DFT results

## Ag3AsSe3 [R3c], at 1.5 GPa
GGA-PBEsol results
calculated smallest direct gap: 0.816 eV

## Ca2ZrSnO6 [Amm2]
GGA-PBE results
calculated smallest direct gap: 3.271 eV

## InGa5N6 [Cm], +1% strain applied along the [100] axis
PBE0@PBE results
calculated smallest direct gap: 3.039 eV

## GeHf3O8 [P2/m]
HSE results
calculated smallest direct gap: 4.212 eV

## monoclinic Li2CO3, biaxially strained by -1.5% in the (100) plane
HSE06@PBE results
calculated smallest direct gap: 7.410 eV
lab value: unstrained Li2CO3 (C2/c): optical gap 7.5 eV (roughly, between 7.1 and 7.6 eV by the onset's assumed shape, at 295 K, by reflection electron energy loss spectroscopy)

## GaAlAs2 [P3m1]
rSCAN results
calculated smallest direct gap: 1.201 eV

## ZrSeTe, sheet
PW91 results
calculated smallest direct gap: 0.742 eV

## ScGe2SbTe5 [P3m1], +1.6% strain applied along the [1-100] axis
HSEsol results
calculated smallest direct gap: 0.623 eV

## ZrSn3S8 [R-3m], biaxially strained by +0.75% in the (0001) plane
GGA-PBEsol results
calculated smallest direct gap: 0.681 eV

## ordered Hg0.5Zn0.5Te [R3m]
r²SCAN0 results
calculated smallest direct gap: 1.454 eV

## B3P2As [I-4m2]
GW (G₀W₀@PBE) results
calculated smallest direct gap: 1.813 eV

## ScTaO4 [P21/c]
HSE results
calculated smallest direct gap: 5.234 eV

## BiSb3Se6, sheet
RPBE results
calculated smallest direct gap: 1.070 eV

## YLuO3 [P-3m1], +1% biaxial strain in the (0001) plane
HSE06@PBE results
calculated smallest direct gap: 6.215 eV

## defect chalcopyrite CdIn2Se4 [I-4]
PBE0@PBE results
calculated smallest direct gap: 2.314 eV
lab value: smallest direct gap 1.49 eV (β, absorption edge)

## ordered GaTe0.25Se0.75 [P3m1], under 4 GPa
HSE06@PBE results
calculated smallest direct gap: 1.268 eV